Computed values

| formula | symmetry | system | measured | functional | V/N [Å3/atom] |
|---|---|---|---|---|---|
| In2GaPAs2 | Imm2 | (100) in-plane biaxial strain of +1.5% | - | MACE-MPA-0 (machine-learned potential) | 27.1 |
| HfZrVTe6 | P3m1 | - | - | PBE+D3(BJ) | 26.6 |
| germanium-IV | - | (110) in-plane biaxial strain of -1.5% | unstrained Ge (Fd-3m): volume = 22.64 Å³/atom (298 K, diffraction) | r2SCAN | 20.7 |
| antiperovskite Mn3GaC | Pm-3m | antiferromagnetic order between adjacent (111) planes | Mn3GaC (Pm-3m): volume = 11.83 Å³/atom (diffraction) | PBE | 11.3 |
| In2AlAs2Sb | P3m1 | - | - | PBEsol | 28.3 |
| ZrTi5 | P-6m2 | +2% uniaxial strain along [11-20] | - | EAM (force field) | 18.9 |
| GeSi9 | I-4m2 | - | - | MACE-MPA-0 (machine-learned potential) | 20.7 |
| Ru6Ge2Si | P-6 | - | - | PET-OMAD-S (machine-learned potential) | 13.8 |
| 1T-titanium ditelluride | - | - | volume = 26.76 Å³/atom (diffraction) | LDA | 24.6 |
| zinc iron nickel oxide ZnFeNiO4 | Imma | (100) in-plane biaxial strain of -1% | - | PBE | 10.0 |
| InAlSb2 | P3m1 | - | - | PBEsol | 31.9 |
| zinc metasilicate | C2/m | +1% strain applied along the [010] axis | unstrained ZnSiO3 (C2/c): volume = 11.05 Å³/atom (diffraction) | LDA | 9.2 |
| GaNi3 | Pm-3m | - | - | AM05 | 10.9 |
| copper gallium aluminum oxide Cu2GaAlO4 | P-3m1 | (0001) in-plane biaxial strain of +2% | - | PBEsol | 10.8 |
| barium strontium hafnium oxide BaSr2Hf3O9 | P-3m1 | - | - | SevenNet-l3i5 (machine-learned potential) | 14.4 |
| Ga2PAs | Pmn2_1 | - | - | r²SCAN+rVV10 | 21.3 |
| TaSiC2 | P6_3mc | - | - | r2SCAN | 12.3 |
| tantalum tungsten carbide Ta2WC3 | C2/m | - | - | PBEsol | 10.7 |
| beta-TaNO | P21/c | - | volume = 10.66 Å³/atom (diffraction) | PBEsol | 10.6 |
| niobium platinum palladium silicide Nb2PtPdSi2 | Pmn2_1 | (001) in-plane biaxial strain of +3% | - | PET-OMat-S (machine-learned potential) | 15.9 |
| zinc germanide Zn3Ge2 | P4/mbm | at 12 GPa | - | PBE | 15.8 |
| LaIr3Pb2 | P6/mmm | - | - | PBEsol | 20.8 |
| W4Mo3 intermetallic | Fmm2 | +2% strain applied along the [010] axis | - | rSCAN | 16.0 |
| indium lead oxide InPbO2 | P4/mmm | - | - | PBEsol | 16.0 |